Computed values

- TiNbMo (space group P3m1): rVV10 near-Fermi-level density of states (DOS, window half-width ≈ 0.2 eV) 1.238 states/eV per atom, average Fermi velocity 3.150 10⁵ m/s
- Y₂Co₁₇ (space group R3̄m), neutral vacant Co site (VCo) (10-fold site), 38-atom cell, Co-rich growth conditions: SevenNet-0 (machine-learned potential) formation energy E_f 1.2 eV
- Hf₃Pd₃Zn₂ (space group P6₃/mcm), substitutional In impurity at the Zn site (InZn), substitution level 1/8: r²SCAN (remark: doubtful: the average over energy may be far from the value at the Fermi level itself, and can even change the other way) near-Fermi-level density of states (DOS, window half-width ≈ 0.4 eV) 0.574 states/eV per atom
- ZrTaSi (space group I4/mmm), (001) slab, 14.6 Å thick film: HSE work function Φ 3.1 eV
- WC-type NbN, substitutional Li impurity at the Nb site (LiNb), substitution level 1/18: r²SCAN unit-cell parameter a 2.955 Å, unit-cell parameter c 2.849 Å, mean dopant-site bond length (CN = 6) 2.289 Å, ΔV/V (per-atom volumes) -0.799 %
- TaMo₆ (space group R3̄), (112̄0) slab, 11.8 Å thick film: r2SCAN+SOC near-Fermi-level density of states (DOS, window half-width ≈ 0.2 eV) 0.740 states/eV per atom
- Pt5In2 (space group Cccm), neutral O interstitial, 28-atom cell, Pt-rich: MS-B86bl (remark: doubtful: it includes the strain energy of another functional's geometry) formation energy E_f 0.1 eV
- Ta₂CN (space group P3̄m1), neutral vacant C site (VC), simulation box of 32 atoms: GGA-PBEsol near-Fermi-level density of states (DOS, window half-width ≈ 0.4 eV) 0.436 states/eV per atom
- CoNi₂Cu₅ (space group R3m), (112̄0) slab, 5.0 Å thick film: r2SCAN+rVV10 net spin moment 0.4 μB per atom
- AgAlSe₂ (space group P3m1), (112̄0) slab, 3.7 Å thick film: HSEsol calculated minimum direct energy gap 3.383 eV; vs experiment: bulk AgAlSe2 (I-42d): band gap = 2.5 eV
- ordered CaAuP₀.₅Sb₀.₅ (space group P3m1), neutral vacant Ca site (VCa) (site 2 of 2), simulation box of 24 atoms: HSE (remark: doubtful) near-Fermi-level density of states (DOS, window half-width ≈ 0.4 eV) 0.203 states/eV per atom
- ScRuGa₅ (space group P4/mmm), substitutional Hf impurity at the Sc site (HfSc), substitution level 1/4: v2-sregTM near-Fermi-level density of states (DOS, window half-width ≈ 0.4 eV) 0.361 states/eV per atom
- K2Na2HgAs2 (space group R-3m), (11-20) surface, 5.3 Å film: MS0 EA 1.9 eV
- HfTiNi4 (space group F-43m): r2SCAN+rVV10 near-Fermi-level density of states (DOS, window half-width ≈ 0.4 eV) 1.003 states/eV per atom
- NbV2Mo (space group P4/mmm), (110) surface, 6.5 Å film: r²SCAN work function Φ 4.7 eV
- HfGe₂BiO₈ (space group I4̄m2), (100) slab, 10.2 Å thick film: mBEEF near-Fermi-level density of states (DOS, window half-width ≈ 0.2 eV) 0.199 states/eV per atom
- Ba4SrIn6 (space group P-6m2), neutral In vacancy (5-fold site), 33-atom cell: rMS-RPBEl near-Fermi-level density of states (DOS, window half-width ≈ 0.4 eV) 0.622 states/eV per atom
- BaRhAl₆ (space group P4/mmm), substitutional Tl impurity at the Al site (TlAl) (next to 5 Al), substitution level 1/24: DFT-LDA (remark: doubtful: it includes the strain energy of another functional's geometry) substitution energy 0.0 eV
- Ta₂WSn (space group Ama2): HSEsol calculated bandgap 0.0 eV
- Ti₈Mn₂Co₅Rh (space group I4/mmm): PET-OMat-S (machine-learned potential) bulk modulus K 165 GPa
- Ta5Mo (space group P4/mmm), (110) surface, 6.9 Å film: EAM (force field) surface energy σ 2.0 J m-2
- ordered VSe₀.₂₅S₀.₇₅ (space group Pm): PET-OMat-S (machine-learned potential) volume per atom 14 Å³/atom
- GeSi3 (space group I-42d), (110) surface, 7.8 Å film, hydrogen-capped: GGA-PBEsol calculated minimum direct energy gap 1.105 eV
- Nb2WMo6 (space group C2/m), (100) surface, 6.1 Å film: r²SCAN near-Fermi-level density of states (DOS, window half-width ≈ 0.2 eV) 0.914 states/eV per atom
- Ta₄Nb₅ (space group P3̄m1), (101̄0) slab, 4.0 Å thick film: r²SCAN surface energy σ 2.6 J m-2
- ordered Cd₀.₅Zn₀.₅Se₀.₅Te₀.₅ (space group Cc), (010) slab, 17.2 Å thick film: r²SCAN EA 4.0 eV
- BaHgAsF (space group P4/nmm): GGA-PBEsol volume per atom 22 Å³/atom
- AgBC₄N₄ (space group P4̄3m), substitutional Mo impurity at the Ag site (MoAg), substitution level 1/4: r²SCAN M_tot per cell 1 Bohr magnetons, maximum site-projected spin moment 0.243 Bohr magnetons
- Rh₆Al₂B (space group Fm3̄m): optB88-vdW near-Fermi-level density of states (DOS, window half-width ≈ 0.2 eV) 0.710 states/eV per atom
- BaSrNiSbO₆ (space group F4̄3m): GGA-PBEsol bulk modulus K 157 GPa
- Pd₂Au₂AgCu₂ (space group C2/m), (001) slab, 17.7 Å thick film: HSEsol calculated bandgap 0.0 eV
- Zr₆AlC₄ (space group P2₁/m), neutral vacant Al site (VAl), simulation box of 44 atoms: r²SCAN near-Fermi-level density of states (DOS, window half-width ≈ 0.4 eV) 0.394 states/eV per atom